DFT results

Calculations on orthorhombic AgCuAl [Imm2, orthorhombic] with PBEsol (remark: without LO-TO splitting) yield a highest-frequency Γ mode without LO–TO splitting of 259 cm-1.
Calculations on anatase TiO2 [I41/amd] (+2% biaxial strain in the (001) plane) with r2SCAN (remark: without LO-TO splitting) yield a highest-frequency Γ mode without LO–TO splitting of 595 cm-1. Experimentally, unstrained TiO2 (anatase, I41/amd) has a highest zone-centre phonon of 639 cm⁻¹ (powder, Raman).
Calculations on trigonal Li2SnF6 (lithium hexafluorostannate) [P-31m, trigonal] with PBE (remark: without LO-TO splitting) yield a highest-frequency Γ mode without LO–TO splitting of 532 cm-1.
With PBE+D3(BJ), we obtain for P [Cmce] (+2.4% biaxial strain in the (010) plane, other dimensions held) (remark: without LO-TO splitting) a highest-frequency Γ mode without LO–TO splitting of 443 cm-1. Experiment gives unstrained P (orthorhombic A17 black phosphorus, Cmce) a highest zone-centre phonon of 467 cm⁻¹ (Raman).
Calculations on cubic AuSn3 [Pm-3m, cubic] with PET-OMAD-S (machine-learned potential) (remark: without LO-TO splitting) yield a highest-frequency Γ mode without LO–TO splitting of 111 cm-1.
With PBE, we obtain for an atomically thin sheet of SnPtSe2S2 (+1.5% in-plane biaxial strain) (remark: without LO-TO splitting) a highest-frequency Γ mode without LO–TO splitting of 315 cm-1.
Calculations on tetragonal TaNbCN [P4/mmm, tetragonal] with PBE (remark: without LO-TO splitting) yield a highest-frequency Γ mode without LO–TO splitting of 544 cm-1.
Calculations on gamma-Ge3N4 [Fd-3m] with PBE (remark: without LO-TO splitting) yield a highest-frequency Γ mode without LO–TO splitting of 797 cm-1. Measurements on it find a highest zone-centre phonon of 854 cm⁻¹ (polycrystal, Raman).
Calculations on rhombohedral Be3HgS2Te2 [R3m, rhombohedral] with MACE-MPA-0 (machine-learned potential) (remark: without LO-TO splitting) yield a highest-frequency Γ mode without LO–TO splitting of 514 cm-1.
Calculations on cubic K3Sb (potassium antimonide) [Fm-3m, cubic] (pressure: 2 GPa) with PBE+D3 (remark: without LO-TO splitting) yield a highest-frequency Γ mode without LO–TO splitting of 130 cm-1.
Calculations on Co10NiPd [P3m1] with PET-OMat-S (machine-learned potential) (remark: without LO-TO splitting) yield a highest-frequency Γ mode without LO–TO splitting of 291 cm-1.
Calculations on trigonal PbVNAs [P3m1, trigonal] with PET-OMat-S (machine-learned potential) (remark: without LO-TO splitting) yield a highest-frequency Γ mode without LO–TO splitting of 553 cm-1.
Calculations on Ca2TiFeO6 [P4/mmm] with PET-OMat-S (machine-learned potential) (remark: without LO-TO splitting) yield a highest-frequency Γ mode without LO–TO splitting of 800 cm-1.
With PET-MAD-S 1.6 (machine-learned potential), we obtain for tetragonal CsTi2CP [P4mm, tetragonal] (remark: without LO-TO splitting) a highest-frequency Γ mode without LO–TO splitting of 525 cm-1.
Calculations on cubic ZnAg6Cl8 [Fm-3m, cubic] with GFN1-xTB (tight binding) (remark: without LO-TO splitting) yield a highest-frequency Γ mode without LO–TO splitting of 237 cm-1.
Calculations on Mg2ZnO3 [I4/mmm] (-0.8% biaxial strain in the (001) plane) with PBEsol (remark: without LO-TO splitting) yield a highest-frequency Γ mode without LO–TO splitting of 555 cm-1.